Computed values

According to vdW-DF3-opt2, Be$_2$SSe (P$\bar{4}$m2, #115) (biaxial ε$_∥$ = +1%, (100) plane) has a calculated band-gap energy of 2.41 eV. At the r2SCAN level, Ca3GeO (Imma) (remark: without LO-TO splitting) shows a top zone-centre optical mode of 389 cm^-1. According to HSE06, Ba$_6$S$_5$Te (C2/m, #12) (remark: doubtful: it includes the strain energy of another functional's geometry) has a formation energy of -2.23 eV atom⁻¹. At the r²SCAN-L level, Ta3Pd2 (I4/mmm) (-2% biaxial strain in the (001) plane) shows a near-Fermi-level density of states (DOS, window half-width ≈ 0.2 eV) of 0.681 states/eV per atom and a mean in-plane stress (negative in compression) of -4.583 GPa. According to PET-MAD-S 1.6 (machine-learned potential), Ir$_3$Nb (Pm$\bar{3}$m, #221) (+1% strain applied along the [110] axis) has a lowest zone-center optical phonon frequency (negative if imaginary) of 120.7 cm^-1. At the PBEsol level, Bi$_2$O$_8$SSb$_4$ (P$\bar{1}$, #2) shows a polycrystalline transverse sound velocity of 1.752 km/s and an elastic Debye temperature θ$_D$ of 220.7 K. At the rVV10 level, SeO2 (Pmc21) (+1% uniaxial strain along [010]) (remark: doubtful: it relaxed to a cell whose proportions differ from the given one's by over 8%) shows an energy relative to the unstrained structure of 0.087 meV atom⁻¹ and a uniaxial tensile stress (negative in compression) of 0.207 GPa. According to mBEEF, AlInSb$_2$ (P$\bar{4}$m2, #115) (biaxial ε$_∥$ = +1%, (001) plane) has an energy relative to the unstrained structure of 1.454 meV atom⁻¹ and a mean in-plane stress (negative in compression) of 0.720 GPa. According to r2SCAN, CdMgSSe (P3m1, #156) (biaxial ε$_∥$ = -1%, (0001) plane) has a cell parameter a of 4.131 Å, a lattice constant c of 6.875 Å, a ρ$_{calc}$ of 4.048 g/cm^3, a ⟨d$_{NN}$⟩ of 2.521 Å, a smallest first-neighbour distance of selenium of 2.575 Å and a distance from Se to its farthest first-shell neighbor of 2.612 Å. According to SOGGA11, BaGaLiSb$_2$ (I$\bar{4}$m2, #119) has a formation energy of -0.78 eV atom⁻¹. According to r²SCAN-L, Ti5Mo3 (Im-3m) has an atomic volume of 16.1 Å3/atom. According to PBEsol, KNaP$_2$Zn$_2$ (P$\bar{3}$m1, #164) has a bulk modulus B$_0$ of 44 GPa. According to PBEsol, K2TaNbO6 (Imm2) (-1% biaxial strain in the (010) plane) (remark: doubtful: two programs disagree under PBEsol) has a mean in-plane stress (negative in compression) of -3.187 GPa. At the LDA level, hexagonal diamond Si (biaxial ε$_∥$ = -3%, (10$\bar{1}$0) plane) shows an atomic volume of 19.1 Å3/atom. Measurements on unstrained Si (Fd-3m) find a volume of 20.02 Å³/atom (298 K, diffraction). At the PBEsol level, GeSi$_3$ (P$\bar{4}$m2, #115) (P = 6 GPa) (remark: doubtful: the gap is so narrow that the bands may be crossed or inverted) shows a calculated band-gap energy of 0.12 eV. According to MACE-MPA-0 (machine-learned potential), Al$_2$AsIn$_2$PSb$_2$ (Cm, #8) has a bulk modulus B$_0$ of 52 GPa. According to rev-vdW-DF2, SnHg2Cd2S5 (Imm2) has a formation energy of -0.39 eV atom⁻¹. At the PBEsol level, AgPtY$_2$ (P4/mmm, #123) shows a resistivity ρ at 300 K of 22.7 micro-ohm cm. According to SevenNet-l3i5 (machine-learned potential), Cs$_3$FH$_2$ (Immm, #71) has a formation energy of -0.98 eV atom⁻¹. At the PET-MAD-S 1.6 (machine-learned potential) level, Si$_6$Ta$_2$Ti (C222, #21) shows a VRH shear modulus G of 133.5 GPa, a Hill Young's modulus E$_H$ of 310.9 GPa, a ν (Hill average) of 0.165, a longitudinal acoustic velocity (polycrystalline average) of 6.629 km/s, a polycrystalline transverse sound velocity of 4.200 km/s and an elastic Debye temperature θ$_D$ of 569.3 K. According to r²SCAN+D3(BJ)+SOC, orthorhombic HgO has a calculated band-gap energy of 1.60 eV. Experiment gives HgO (Pnma) a band gap of 2.15 eV (300 K). At the HSE06 level, AgBO$_2$ (C2/m, #12) shows a formation energy of -1.57 eV atom⁻¹. At the MACE-MPA-0 (machine-learned potential) level, HfZrN (Pmn21) shows an atomic volume of 15.8 Å3/atom. According to r2SCAN, AuF$_6$La (Fm$\bar{3}$m, #225) has a near-Fermi-level density of states (DOS, window half-width ≈ 0.2 eV) of 0.896 states/eV per atom.